Computed values

- Mg2PoTe (I-42d): HSEsol formation energy per atom -0.88 eV/atom
- K2PtC2 (P-3m1): r²SCAN calculated direct band gap 1.12 eV
- AsK2 (R-3m): r2SCAN+rVV10 crystallographic density D_x 2.58 g/cm3, energy relative to competing phases 21 meV atom⁻¹, atomization energy per atom 2.13 eV/atom
- AgAlCs2F6 (R-3m): HSE06 calculated band gap E_g 5.51 eV
- MoNi2O5 (I4_1/amd): r2SCAN+U net magnetic moment μ 0.00 μ_B/atom
- BeC3Zr3 (R3m): r²SCAN crystallographic density D_x 6.31 g/cm3, atomization energy per atom 7.09 eV/atom, density of states at the Fermi energy 0.139 per eV per atom
- Gd2S3-type scandium(III) oxide: r²SCAN calculated band gap E_g 2.89 eV; vs experimental value: Sc2O3 (cubic, Ia-3): band gap = 6.0 eV
- Cr3MoO8 (P2), transition: Curie: r2SCAN+U fit to orders, mean field T_C^MFA (total-energy mapping) 464 K
- DyMg3 (Pm-3m): PBE (remark: 4f moments left out) net magnetic moment μ 0.00 μ_B/atom
- tetragonal platinum monosulfide, spin-unpolarized: r²SCAN formation energy per atom -0.55 eV/atom; vs experimental value: PtS (tetragonal, P42/mmc): formation enthalpy = -82 kJ/mol
- K2Na4O3 (P-3m1): r2SCAN+rVV10 crystallographic density D_x 2.43 g/cm3, atomization energy per atom 2.91 eV/atom
- S3SnTl2 (Cmcm): r²SCAN volume per atom 28.3 Å³/atom; vs experimental value: S3SnTl2 (C2/m): volume = 27.15 Å³/atom (diffraction)